compound; space group; system; theory; remark; result; experimental value
orthorhombic Cd1 S1 Se4 Zn4; No. 44; -; PET-OMat-S (machine-learned potential); -; average volume per atom 24.1 A^3/atom; -
Heusler Co2MnGa; Fm-3m; -; PBEsol; -; average volume per atom 11.2 A^3/atom; -
Fe2AlB2; Cmmm; -; PBE; -; magnetization M 0.53 μ_B/atom; net moment = 0.48 μB/atom (at 2 K, by magnetometry, on a single crystal)
ScRuFe2O6; R3; -; PBEsol; -; "electronic density of states near the Fermi level (within about 0.2 eV) 0.393 states/eV per atom; spin polarization P close to the Fermi level -69.40 %; maximum local spin moment 3.506 Bohr magnetons"; -
tetragonal Pb1 S1 Zr1; No. 129; at a pressure of 1.5 GPa; SevenNet-l3i5 (machine-learned potential); -; average volume per atom 20.8 A^3/atom; -
trigonal Cd2 Mg1 S2 Se1; No. 156; -; revTPSS; doubtful: it includes the strain energy of another functional's geometry; formation energy from the elements -0.83 eV atom⁻¹; -
BaTiO3; Amm2; -; HSEsol; -; computed min. direct gap 3.939 eV; BaTiO3 (P4mm): smallest direct gap = 3.05 eV (298 K, optical absorption)
trigonal Ag2 Au1 In1; No. 156; +2.4% (11-20) biaxial strain; PBE; -; "unit-cell parameter a 3.116 angstrom; cell parameter along the c axis 9.656 angstrom; D_calc 11.13 g/cm^3; mean nearest-neighbor separation 2.931 angstrom; longest In bond length in the first coordination shell 3.116 angstrom; out-of-plane strain ε⊥ for the (11-20) orientation -3.477 %"; -
TlVOF4; P21/c; -; PBE+U; -; average volume per atom 17.7 A^3/atom; -
MgMn6Sn6; P6/mmm; spins ferromagnetic; r²SCAN; -; "electronic density of states near the Fermi level (within about 0.4 eV) 0.631 states/eV per atom; spin polarization P close to the Fermi level -42.55 %; maximum local spin moment 3.600 Bohr magnetons"; MgMn6Sn6 (P6/mmm): ordered moment = 2.32 μB (powder, for Mn, 2 K, neutron diffraction)
delafossite PdCoO2; R-3m; +1.2% uniaxial strain along [11-20]; PET-OMAD-S (machine-learned potential); -; "energy relative to the unstrained structure 1.160 meV/atom; stress along the uniaxial loading direction (positive for tension) 3.061 GPa"; -
orthorhombic Ir1 O4 Ti1; No. 65; +0.5% uniaxial strain parallel to [001]; MACE-MPA-0 (machine-learned potential); -; average volume per atom 11.1 A^3/atom; -
wurtzite GaP; P63mc; +0.5% uniaxial strain along [11-20]; SevenNet-0+D3(BJ) (machine-learned potential); -; lowest optical phonon frequency at Γ (imaginary shown as negative) 78.24 cm⁻¹; -
monoclinic Cu2 O2 Pb1; No. 15; -; PBE; doubtful; hole effective mass mh* harmonically averaged over directions 1.396 m₀; -
RbAu; Pm-3m; +1.5% biaxial strain in the (001) plane; HSE06@PBE; -; computed Eg 0.51 eV; -
tetragonal ordered Cd0.5Hg0.5Se; No. 115; -; PBE; -; average volume per atom 30.5 A^3/atom; -